{"formula": "BiGe2InTe5", "sg": "P3m1, #156", "xc": "HSEsol", "density of states within about 0.4 eV of the Fermi energy [states/eV per atom]": 0.247}
{"formula": "Ge2NbSb2V", "sg": "P4mm, #99", "xc": "GGA-PBEsol", "density of states within about 0.4 eV of the Fermi energy [states/eV per atom]": 0.346}
{"formula": "CoTi3", "sg": "Cmcm, #63", "case": "neutral V_Ti defect (14-fold site), cell size N_atoms = 24", "xc": "HSE", "density of states within about 0.4 eV of the Fermi energy [states/eV per atom]": 0.803}
{"formula": "Sc4IrCo2", "sg": "R-3m", "case": "Al substituting for Co, 1 in 8", "xc": "r²SCAN", "cell parameter a [Å]": 4.458, "lattice parameter c [Å]": 21.64, "avg. dopant–NN distance (11 neighbors) [Å]": 2.903, "ΔV/V (per-atom volumes) [%]": 2.244}
{"formula": "Al5Mn", "sg": "P2_1/m, #11", "case": "neutral V_Al defect (site 4 of 4), in the aluminum-rich limit, using a cell of 36 atoms", "xc": "SevenNet-l3i5 (machine-learned potential)", "remark": "doubtful: it relaxed to a cell whose proportions differ from the given one's by over 8%", "E_f [eV]": 1.28}
{"formula": "GeN4Sn2", "sg": "Imma, #74", "xc": "GGA-PBEsol", "volume per atom [Å^3/atom]": 12.1}
{"formula": "LaGa4Al", "sg": "Cmcm", "xc": "r2SCAN+SOC", "density of states within about 0.4 eV of the Fermi energy [states/eV per atom]": 0.409}
{"formula": "Au3Cu2In", "sg": "Cmmm", "case": "(010) surface, 12.9 Å film", "xc": "HSE", "workfunction [eV]": 4.52}
{"formula": "AlCoTi", "sg": "Cmcm, #63", "xc": "GGA-PBEsol", "formation energy from the elements [eV/atom]": -0.50}
{"formula": "F2Fe2OSe2Sr2(100) slab", "sg": "I4/mmm, #139", "case": "slab thickness = 4.0 Å", "xc": "r²SCAN", "net spin moment [μB per atom]": 0.89}
{"formula": "O2PdRh(10-10) slab", "sg": "R-3m, #166", "case": "slab thickness = 3.5 Å", "xc": "HISS", "calculated electronic band gap [eV]": 0.00, "expt.": "bulk O2PdRh (R-3m): band gap 0 eV (metallic, no gap)"}
{"formula": "Al2O6PbZr(10-10) slab", "sg": "P-3m1, #164", "case": "slab thickness = 9.0 Å", "xc": "r2SCAN+rVV10", "CBM depth below vacuum [eV]": 2.65}